Ti2CoAl5 [No. 123], at 1.5 GPa; r²SCAN; electronic density of states near the Fermi level (within about 0.2 eV): 0.457 states/eV per atom; electron spin polarization in an energy window around EF: -29.94 %; maximum site-projected spin moment: 1.416 μ_B
TlGaCl6 [No. 5]; rev-vdW-DF2; k at 193 nm: 0.490
ZnHg2Te3 [No. 36]; HSE; calculated direct band gap: 0.649 eV
CrAg2 [No. 139]; BLYP; electronic density of states near the Fermi level (within about 0.4 eV): 0.457 states/eV per atom; maximum site-projected spin moment: 3.837 μ_B
Hg2SiTe4 [No. 1]; PET-MAD-S 1.6 (machine-learned potential); mean atomic volume: 34.8 Å³ per atom
WMo11 [No. 71]; r2SCAN-L; electronic density of states near the Fermi level (within about 0.4 eV): 0.631 states/eV per atom
Sc4PdPt3 [No. 166]; r²SCAN; mean atomic volume: 17.8 Å³ per atom
InSbSeTe2 [R-3m], R-3m order with 33% unlike pairs; r2SCAN+D3(BJ); formation energy from the elements: -0.33 eV atom⁻¹
CoFe [No. 62]; r²SCAN; mean atomic volume: 11.5 Å³ per atom; vs measured: CoFe (Pm-3m): volume 11.66 Å³/atom (diffraction)
BaCuPb2 [No. 63], in the unit cell of BaCuSn2; HSE; electronic density of states near the Fermi level (within about 0.2 eV): 0.351 states/eV per atom
Ni2CuAl4 [No. 160]; r²SCAN; mean atomic volume: 13.2 Å³ per atom
ordered Hf0.25Zr0.75Se3 [No. 8], uniaxial [010] strain of +1.5%; rVV10; calculated band gap: 0.25 eV
gallium tantalate [No. 71]; GGA-PBEsol; formation energy from the elements: -2.44 eV atom⁻¹
C14H4Se12 [No. 4]; rVV10; mean atomic volume: 17.9 Å³ per atom
TiCo5Al4 [No. 123], [110] axis strained by +3%, remaining dimensions unchanged; GGA-PBEsol; magnetization M: 0.05 μ_B/atom
K2CdSiTe4 [No. 42], +2.25% biaxial (010) strain at constant perpendicular cell length; r²SCAN (remark: doubtful); electron effective mass: 0.67 m_e
BaLa2PdO5 [No. 127]; HSE; calculated band gap: 4.33 eV
Mg2Pt2Si3 [No. 12]; PET-OMat-S (machine-learned potential); formation energy from the elements: -0.53 eV atom⁻¹
Sm2ZnSi [No. 123]; HSE; calculated band gap: 0.00 eV
Hf2PtSe4Te2 [Cm]; rev-vdW-DF2; formation energy from the elements: -0.86 eV atom⁻¹
Al8PAs5Sb2 [R3m], +1% biaxial strain in the (11-20) plane, other dimensions held; GGA-PBEsol; calculated band gap: 0.36 eV
NaSbSe2 [C2/c]; HSE; calculated band gap: 1.15 eV; vs measured: NaSbSe2 (Fm-3m): band gap 1.3 eV (298 K, approximate)
YSc4N5 [No. 166]; PET-OMat-S (machine-learned potential); formation energy from the elements: -1.90 eV atom⁻¹
Hf6Sb2As [P-62m]; r²SCAN; electronic density of states near the Fermi level (within about 0.2 eV): 0.739 states/eV per atom
Mo3Au2 [No. 139]; DFT-LDA; calculated band gap: 0.00 eV
Ti2TaIr [No. 123]; r²SCAN; formation energy from the elements: -0.55 eV atom⁻¹
Mg4Rh2IrAu [No. 166]; SevenNet-0 (machine-learned potential); G_VRH: 26.88 GPa; Hill-averaged Young's modulus: 74.77 GPa; C11: 173.1 GPa; C12: 93.05 GPa; C13: 75.66 GPa; C33: 191.8 GPa
AlIn2Se3 [No. 1], uniaxial [010] strain of +1.2%; r2SCAN+D3(BJ); strain energy: 0.836 meV atom⁻¹; σ (uniaxial, tension positive): 0.812 GPa
Sn2HfPbO6 [No. 146]; rev-vdW-DF2; electron effective mass: 1.89 m_e
Ti2Al3 [No. 139]; DFT-LDA; electronic density of states near the Fermi level (within about 0.2 eV): 0.776 states/eV per atom
lead scandium tantalate [No. 25], in the unit cell of Pb2FeTaO6; HSEsol; calculated direct band gap: 3.663 eV
Mg2Be2ZnTe5 [No. 160], at 0.5 GPa; r²SCAN; electronic density of states near the Fermi level (within about 0.2 eV): 0.209 states/eV per atom